Computed values

According to HSE, Pb3SnO6 in R-3 has a calculated min. direct gap of 2.457 eV.

At the LDA+U level, BaTiTa$_{2}$O$_{8}$ in P-3m1 shows a calculated min. direct gap of 3.022 eV.

At the HSE level, RbCaSbBr$_{6}$ in P312 shows a calculated min. direct gap of 3.868 eV.

At the mBJ level, Ga3PAsSb in Cm (on the lattice of Al3PAsSb) shows a calculated min. direct gap of 1.160 eV.

At the DD-PBE0 level, LaHBrI in R3m shows a calculated min. direct gap of 5.025 eV.

At the TASK level, Mg2Zn3Se4Te in Imm2 shows a calculated min. direct gap of 2.941 eV.

At the GLLB-SC level, AgMgCuS$_{2}$ in Pccm (at 1.5 gigapascals) shows a calculated min. direct gap of 3.502 eV.

According to TPSSh, Cs2NaAlCl6 in Fm-3m has a calculated min. direct gap of 5.322 eV.

At the HSE level, ordered Sn$_{0.5}$Ge$_{0.5}$O$_{2}$ in I-4m2 (+2% biaxial strain parallel to (001), zero out-of-plane strain) shows a calculated min. direct gap of 3.394 eV.

At the HISS+SOC level, CsLiZnSe$_{2}$ in I-4m2 shows a calculated min. direct gap of 3.234 eV.

At the rev-vdW-DF2 level, YScN$_{2}$ in Pmmn (+1.5% biaxial strain parallel to (001), zero out-of-plane strain) (remark: doubtful: the gap is so narrow that the bands may be crossed or inverted) shows a calculated min. direct gap of 0.087 eV.

At the HSE level, full-Heusler TaFe$_{2}$Al (under biaxial strain of +0.8% in the (110) plane) shows a calculated min. direct gap of 1.686 eV.

According to evGW0@r²SCAN, Hf$_{2}$CN$_{4}$ in P-3m1 has a calculated min. direct gap of 3.863 eV.

At the HSE level, Na$_{2}$SrPbCl$_{6}$ in R3 shows a calculated min. direct gap of 5.378 eV.

According to HSE, pyrochlore Lu2Ti2O7 in Fd-3m (+0.5% biaxial strain in the (001) plane) has a calculated min. direct gap of 4.304 eV.

At the HISS+SOC level, wurtzite CdS in P6$_{3}$mc (-1.5% axial strain in the [1-100] direction) shows a calculated min. direct gap of 2.649 eV, a ΔE vs. the undeformed cell of 0.994 meV atom⁻¹ and a σ (uniaxial, tension positive) of -0.819 GPa. Measurements on unstrained CdS (P63mc) find a band gap of 2.42 eV.

At the B3PW91 level, Ba3Hf2O7 in I4/mmm (-1.5% biaxial strain in the (100) plane) shows a calculated min. direct gap of 5.529 eV.

At the GGA-PBEsol level, Cu$_{2}$CaGeS$_{4}$ in I-42m shows a calculated min. direct gap of 1.244 eV.

According to optB88-vdW, Hf3ZrO8 in C2/m has a calculated min. direct gap of 3.729 eV.

At the DD-r²SCANH+SOC level, Ba$_{4}$Hf$_{3}$O$_{10}$ in I4/mmm (sheared by +2.25% between the [100] and [001] axes) shows a calculated min. direct gap of 6.203 eV.

According to LDA, BaCu2O4 in I41/a has a calculated min. direct gap of 0.676 eV.

According to HSE, AlB$_{2}$PAs$_{2}$ in Imm2 (-2% axial strain in the [010] direction) has a calculated min. direct gap of 2.101 eV.

At the HISS level, PbTiF$_{6}$ in Fm-3m (+1.5% axial strain in the [001] direction) shows a calculated min. direct gap of 6.082 eV.

At the HSE level, ordered Mg$_{0.25}$Zn$_{0.75}$S in R3m (cell parameters taken from MgZn$_{3}$Se$_{4}$) shows a calculated min. direct gap of 2.737 eV. As measured, Mg0.25Zn0.75S (alloy, P63mc) has a band gap of 3.95 eV (film, 300 K, optical transmission).